{"compound": "InAlSb2", "space_group": "P3m1", "system": "(11-20) surface, 4.5 Å film", "method": "GGA-PBEsol", "theoretical direct band gap [eV]": 1.421}
{"compound": "Ga2InP3 (010) surface", "space_group": "No. 44", "system": "5.9 Å thick", "method": "HSE06@PBE", "theoretical direct band gap [eV]": 1.533}
{"compound": "cuprite (Cu2O)", "method": "WC", "theoretical direct band gap [eV]": 0.442, "lab value": "band gap 2.15 eV (cuprite, time-resolved two-photon photoemission)"}
{"compound": "α-quartz GeO2", "space_group": "No. 152", "method": "HSE06@PBE", "theoretical direct band gap [eV]": 4.935, "lab value": "band gap 6.6 eV (hexagonal, quartz type)"}
{"compound": "Ga2SeS", "space_group": "P-3m1", "system": "sheet, 3 layers", "method": "HSE06@PBE", "theoretical direct band gap [eV]": 2.376}
{"compound": "CsAgCl2", "space_group": "Cmcm", "system": "(001) surface, 8.7 Å film", "method": "RPBE+D3(BJ)", "theoretical direct band gap [eV]": 2.823}
{"compound": "ordered Mg0.5Cd0.5Se (11-20) surface", "space_group": "No. 160", "system": "6.4 Å thick", "method": "HSE", "theoretical direct band gap [eV]": 2.951}
{"compound": "TiSiO4", "space_group": "No. 65", "method": "GGA-PBE", "theoretical direct band gap [eV]": 1.127}